Simulation summary

[PBEsol+D3(BJ)] InB3Sb2As2 (space group Amm2): electronic density of states near the Fermi level (within about 0.2 eV) = 0.187 states/eV per atom
[PET-OMAD-S (machine-learned potential)] Zr2VB4 (space group Immm): atomic volume = 10.8 Å^3/atom
[LDA] ordered Cs0.5Na0.5MgSb0.25As0.75 (space group I4mm), ε_biax = -1.2% in the (001) plane: calculated direct band gap = 0.737 eV
[PET-MAD-S 1.6 (machine-learned potential)] ordered Ga0.5Al0.5P0.75Sb0.25 (space group R3m): atomic volume = 22.4 Å^3/atom
[HISS] TbTlSe2 (space group R-3m): total magnetic moment per atom = 1.50 Bohr magnetons per atom
[PET-MAD-S 1.6 (machine-learned potential)] ScGa2AlN4 (space group Cmmm), +3% biaxial strain in the (010) plane: strain energy = 20.05 meV atom⁻¹, mean in-plane stress σ∥ (positive = tensile) = 10.52 GPa
[LDA] BiAsO4 (space group Pbcn): atomic volume = 12.8 Å^3/atom [measured: BiAsO4 (P21/c): volume 13.35 Å³/atom (diffraction)]
[HLE17] ordered Be2Si0.5Ge0.5 (space group R-3m): electronic density of states near the Fermi level (within about 0.2 eV) = 0.092 states/eV per atom
[WC] YCoNiB2 (space group I-4m2): atomic volume = 11.4 Å^3/atom
[rVV10] CaTlSCl (space group R3m): atomic volume = 28.0 Å^3/atom
[PET-OMat-S (machine-learned potential)] ordered Mg0.5Zn0.5Te (space group R3m), ε_biax = -0.75% in the (0001) plane: atomic volume = 31.7 Å^3/atom
[PET-OMAD-S (machine-learned potential)] ordered LiTe0.5S1.5 (space group Cc): wavenumber of the lowest-lying optical phonon at the Brillouin zone centre (negative if imaginary) = 78.64 cm⁻¹